| crystal | symmetry | system | functional | result | experimental value |
|---|---|---|---|---|---|
| rhombohedral Sb2Se3 | R-3m | - | PBE+D3(BJ) | density ρ 6.069 g/cm³; mean distance to the closest neighbouring atom 2.837 Å; lattice parameter a 4.028 Å; c 28.06 Å; mean bond length between the Sb site and its 6 nearest neighbours 2.891 Å | Sb2Se3 (R-3m): a = 4.02 Å (film, 15 nm, RHEED); Sb2Se3 (orthorhombic, Pnma): density 5.81 g/cm³ |
| orthorhombic lead bromide | Cmce | +3% biaxial (001) strain at constant perpendicular cell length | r²SCAN+rVV10 | mean distance to the closest neighbouring atom 3.062 Å; d_min(Br–first shell) 3.062 Å; longest Br–X distance (X = first-shell neighbor) 3.074 Å | - |